Crystal  Symmetry  System  Functional  Remark  Result  measured
cubic strontium stannate  -  +1% strain applied along the [001] axis  rev-vdW-DF2  -  V/N 14.1 Å3/atom  unstrained SrSnO3 (Pnma): volume = 13.13 Å³/atom (diffraction)
alpha-silver(II) fluoride  Pbca  +1% isotropic strain within the (001) plane  optB88-vdW  -  average in-plane stress (tensile positive) 1.301 GPa  -
Ag5AsBr2  R-3m  at a pressure of 0.5 GPa  PBEsol  -  volumetric change -1.059 %  -
cesium fluoride  F-43m  -  GW (G₀W₀@LDA)  -  theoretical E$_g$ (direct) 8.369 eV  -
TiVMoSi$_6$  P2  -  PET-MAD-S 1.6 (machine-learned potential)  without LO-TO splitting  highest-frequency Γ mode without LO–TO splitting 424 cm^-1  -
EuMnCoAs$_2$  I-4m2  -2.4% strain applied along the [110] axis  SevenNet-0 (machine-learned potential)  -  elastic strain energy 2.187 meV per atom; σ (uniaxial, tension positive) -1.627 GPa  -
CdInAlS$_4$  -  freestanding sheet  TPSS  doubtful: it includes the strain energy of another functional's geometry  E$_{form}$ -0.72 eV/atom  -
CaMgSc$_4$Se$_8$  F-43m  -  PBEsol  -  E$_{form}$ -1.63 eV/atom  -
BaSrZr$_2$O$_6$  Amm2  -  PBE  -  frequency of the lowest Γ-point optical mode (negative values denote imaginary frequencies) 13.35 cm^-1  -
Ga$_3$NPAs  Cm  -0.5% isotropic strain within the (001) plane  PBEsol  -  theoretical electronic band gap 0.00 eV  -
gallium bismuthide  R-3m  -  PET-MAD-S 1.6 (machine-learned potential)  -  E$_{form}$ 0.29 eV/atom  -
PbHgSe$_2$  -  freestanding sheet, ε$_{biax}$ = -1.5% in plane  LDA  doubtful  ionisation energy 5.45 eV  -
Mo$_3$WS$_5$Se$_3$  P3m1  -1.6% isotropic strain within the (0001) plane  PBE+D3(BJ)  -  theoretical electronic band gap 0.62 eV  -
orthorhombic platinum silicide  Pnma  -2% isotropic strain within the (001) plane  PBEsol  -  frequency of the lowest Γ-point optical mode (negative values denote imaginary frequencies) 31.46 cm^-1  -
Ga2AlAs3  P3m1  -2.4% biaxial strain in the (10-10) plane, other dimensions held  TASK  -  theoretical E$_g$ (direct) 1.786 eV  -
NbVNi$_6$  C2/m  -  MACE-MPA-0 (machine-learned potential)  -  bulk elastic modulus 214 GPa  -